Calculations on zinc-blende ZnSe (F-43m) with DFT (PBEsol) (remark: without LO-TO splitting) yield an ω_max(Γ) of 210 cm^-1. In experiments on ZnSe (F-43m), the highest zone-centre phonon is 205 cm⁻¹ (zinc blende, powder, 300 K, Raman scattering).
With DFT (PBEsol), we obtain for the Ni-Pt-Cu compound NiPtCu2 (I4/mmm) an average volume per atom of 12.1 Å3/atom.
With DFT (r2SCAN), we obtain for tantalum titanium carbide (Ta3TiC4) (I4/mmm) an average volume per atom of 10.9 Å3/atom.
With GLLB-SC, we obtain for ordered Mg0.5Zn0.5Se (R-3m) an electron effective mass m* of 0.25 mₑ.
Calculations on the W-Re compound W3Re (P42/mmc) with MACE-MPA-0 (machine-learned potential) yield a bulk modulus B_0 of 327 GPa.
With hybrid DFT (HSE06), we obtain for Li2O (Fm-3m) (+0.75% shear strain between [001] and [110]) a calculated direct band gap of 7.125 eV.
With HSE06@PBE, we obtain for Cs2AgBiCl6 double perovskite (Fm-3m) (at 1 GPa) a calculated band-gap energy of 2.70 eV. Experimentally, Cs2AgBiCl6 (elpasolite (double perovskite), Fm-3m) at ambient pressure has a band gap of 2.77 eV (powder, indirect).
With DFT (PBEsol), we obtain for TaSi2C3 (I-4m2) (on the lattice of TiSi2C3) a nearest-neighbor distance averaged over all atoms of 1.909 Å and a ⟨d_NN⟩ (Ta site, 4-fold coordination) of 2.047 Å.